Simulation summary

[DFT-LDA] GeBiSbSe4, atomically thin sheet (remark: doubtful: the gap is so narrow that the bands may be crossed or inverted): theoretical lowest direct bandgap = 0.430 eV
[PBE+D3(BJ)] ordered AlSe0.25S0.75 [P3m1]: theoretical lowest direct bandgap = 2.371 eV
[DFT-LDA] CO2 [P6_222], P = 9 GPa: theoretical lowest direct bandgap = 6.656 eV
[PBE+D3(BJ)] SiO2 [Pna2_1], (001) in-plane biaxial strain of -1.5%: theoretical lowest direct bandgap = 5.670 eV [experiment: unstrained SiO2 (P42/mnm): optical gap 8.75 eV (single crystal, 290 K, optical absorption threshold)]
[PBE0] ScCuOS [Pmm2]: theoretical lowest direct bandgap = 2.189 eV
[HSE03] AlBN2 [P3m1]: theoretical lowest direct bandgap = 6.083 eV
[PBE+U] ordered Hf0.5Zr0.5O2 [Pmma]: theoretical lowest direct bandgap = 4.235 eV
[PBE0@PBE] 4H-SnS2: theoretical lowest direct bandgap = 2.884 eV [experiment: SnS2 (CdI2 type, P-3m1): smallest direct gap 2.88 eV (single crystal, forbidden direct transitions, optical absorption)]